Computed values

r2SCAN meta-GGA predicts that OsHfNaH<sub>6</sub> [F-43m] has a net magnetic moment μ of 0.1 Bohr magnetons per atom.
r2SCAN, for one domain at 0 K gives BaSrTi2O6 [Cm] an abs(d<sub>33</sub>) of 160.4 pC/N.
optB86b-vdW gives Zn2GeSe4 [I-42m] a density ρ of 5.06 g/cm3 and a decomposition energy ΔE<sub>d</sub> (compound minus competing phases) of -2 meV/atom.
HSE06 hybrid DFT gives CsSH [I4/m] a theoretical energy gap of 4.6 eV.
r2SCAN meta-GGA predicts that Ti<sub>2</sub>Ge<sub>2</sub>SbTe [P4mm] has a net magnetic moment μ of 0.0 Bohr magnetons per atom.
GGA-PBEsol gives RbHClF [Cm] a volume of 24 Å3/atom.
r2SCAN meta-GGA predicts that GaNb<sub>12</sub>Ge<sub>2</sub>Te [Fm-3] has a volume of 17 Å3/atom.
As measured, GaLiCs2F6 (P-3m1) has a volume of 17.20 Å³/atom (diffraction). r2SCAN meta-GGA gives GaLiCs<sub>2</sub>F<sub>6</sub> [Fm-3m] a volume of 16 Å3/atom.
r2SCAN meta-GGA predicts that Na<sub>2</sub>O<sub>2</sub> [P-62m] has an ε<sub>elec</sub> from r2SCAN of 2.36.
r2SCAN meta-GGA predicts that marcasite-type OsAs<sub>2</sub> has a ΔH<sub>f</sub> of -0.3 eV per atom.
Boltzmann equation in PET-MAD, on a structure that the potential relaxed and DFT didn't predicts that OsSbP [P2/m] (temperature: 300) has a MLIP-BTE fraction of phonon thermal conductivity arising from intermode tunneling at 300 K of 1 %, a fraction of the scattering of heat-carrying phonons arising from four-phonon (4ph) processes at 300 K in a Boltzmann transport calculation with a machine learning interatomic potential (MLIP) of 3 % and a Λ<sub>50</sub> at 300 K (phonon BTE, MLIP) of 57.5 nm.
HSE06 hybrid DFT gives vacancy-ordered double perovskite ZrCs<sub>2</sub>I<sub>6</sub> a theoretical smallest valence-to-conduction band separation at the same k-point of 2.64 eV.
r2SCAN meta-GGA predicts that Cu<sub>6</sub>PtLi [P4/mmm] has a minimum over directions of the r2SCAN phonon-limited resistivity ρ at 300 K of 3.80 μΩ-cm, a resistivity anisotropy ρ<sub>max</sub>/ρ<sub>min</sub> (r2SCAN) of 1.23, an electron-phonon resistivity at 77 K in the Ziman approximation of 0.62 μΩ-cm, a r2SCAN relative temperature coefficient of the electron-phonon resistivity, d(ln ρ)/dT, at 300 K of 0.368 % per K, a r2SCAN Drude scattering time τ at 300 K of 33.7 fs and a r2SCAN plasma frequency of 5.99 eV.
r2SCAN+D4 gives LiScC<sub>2</sub>N<sub>4</sub> [P2/m] a wavenumber of the lowest optical phonon at the Γ point of 155 cm⁻¹ and a highest phonon frequency at Γ with the non-analytical term correction of 2265 cm⁻¹.
r2SCAN+rVV10 gives Ra4ZrSe6 [R-3c] a net magnetic moment μ of 0.0 Bohr magnetons per atom.
r2SCAN meta-GGA gives AgTcO3 [Pm-3m] a width of the transparency window above the lowest plasmon of 0.00 eV, a hyperbolic window width ΔE of 0.00 eV, a metric chroma (C*) of 5, a L* colour parameter of 59, a redness (a*) of 4 and a CIELAB yellow-blue coordinate b* of 3.
r2SCAN+rVV10 predicts that RbCsI<sub>3</sub> [Cmmm] has a density ρ of 3.74 g/cm3, a cohesive energy of the solid of 2.52 eV per atom and a N(E<sub>F</sub>) of 0.086 per eV per atom.
the Bethe-Salpeter equation (on r2SCAN's bands, from G0W0's gap) predicts that spinel Ga<sub>2</sub>ZnO<sub>4</sub> (gap: G0W0) has a theoretical E<sub>opt</sub> (lowest bright exciton, QP gap from G0W0) of 5.07 eV.
r2SCAN meta-GGA gives HfPbO<sub>3</sub> [Ima2] a highest hole effective mass in any crystal direction of 1.65 m0, a vertical energy spacing from the valence band edge to the next band below of 0.56 eV, a minimum CB to CB+1 separation ΔE<sub>min</sub> around the CBM of 1.25 eV and a minimum splitting between the top two valence bands near the VBM of 0.44 eV.
G₀W₀@r2SCAN (with r2SCAN's spin-orbit coupling added) predicts that ordered ZrSe<sub>1.5</sub>S<sub>0.5</sub> [R-3m] has a theoretical minimum direct band gap (G0W0+SOC) of 0.89 eV and a theoretical direct QP gap minus fundamental QP gap (G_0W_0, SOC included) of 0.00 eV.
r2SCAN meta-GGA gives KYC<sub>2</sub>O<sub>6</sub> [C2/c] a ΔH<sub>f</sub> of -2.2 eV per atom.
Boltzmann equation in PET-MAD (on a structure that the potential relaxed and DFT didn't) predicts that BaZn2P2 [P-3m1] (temperature: 300, grain: 50) has a Tr(κ<sub>L</sub>)/3 at 300 K (BTE, ML interatomic potential) of 6.70 W/m·K, a lattice thermal conductivity (LTC) along the highest-LTC direction, MLFF-based BTE, 300 K of 6.80 W/m·K, a lowest principal lattice thermal conductivity (LTC) at 300 K from a phonon BTE calculation with a machine learning potential (MLP) of 6.70 W/m·K, a max/min LTC anisotropy at 300 K (MLIP-BTE) of 1.02, an orientation-averaged phonon thermal conductivity at 300 K excluding phonon-isotope scattering (BTE with MLIP force constants) of 7.00 W/m·K and a mode-averaged relative phonon linewidth ⟨Γ/ω⟩ (MLFF + BTE, 300 K) of 2.0 %.
r2SCAN+rVV10 predicts that Tl3InCl4 [P4mm] has a wavenumber of the lowest optical phonon at the Γ point of 17 cm⁻¹, a highest phonon frequency at Γ with the non-analytical term correction of 187 cm⁻¹ and an average frequency ω<sub>avg</sub> of the polar lattice vibrations of 36 cm⁻¹.
r2SCAN+rVV10 gives Al<sub>2</sub>MgF<sub>8</sub> [C222] (remark: without LO-TO splitting) a highest-frequency Γ mode without LO–TO splitting of 702 cm⁻¹.
r2SCAN meta-GGA gives NiPtS2 [Pmna] a volume of 17 Å3/atom.
GGA-PBEsol predicts that CaRhN [P42/mmc] has an electron-phonon resistivity at 300 K of 14 μΩ-cm.
r2SCAN meta-GGA gives Li<sub>2</sub>GeF<sub>6</sub> [P4<sub>2</sub>/mnm] a density ρ of 3.64 g/cm3, a decomposition energy ΔE<sub>d</sub> (compound minus competing phases) of -73 meV/atom and a cohesive energy of the solid of 4.31 eV per atom.
r2SCAN meta-GGA gives Cs2NaGaP2 [Ibam] (gap: HSE06, wavelength: 589, thickness: 500) a theoretical Kane energy parameter of the lowest vertical band-to-band transition of 0.00 eV.
r2SCAN+rVV10 predicts that LaGaN2 [I-42d] (remark: without LO-TO splitting) has a highest-frequency Γ mode without LO–TO splitting of 651 cm⁻¹.
an optimally tuned hybrid (PBE-based) gives NbO<sub>2</sub>Br [Ama2] a tuned short-range exact-exchange mixing parameter of 40.5 % and a Wannier function spread (tuning orbital) of 1.72 Å².
HSE06 hybrid DFT gives AlNa<sub>3</sub>F<sub>6</sub> [R-3] a theoretical smallest valence-to-conduction band separation at the same k-point of 9.29 eV.
r2SCAN meta-GGA gives CsB<sub>2</sub>C<sub>4</sub> [P-62m] a net magnetic moment μ of 0.0 Bohr magnetons per atom.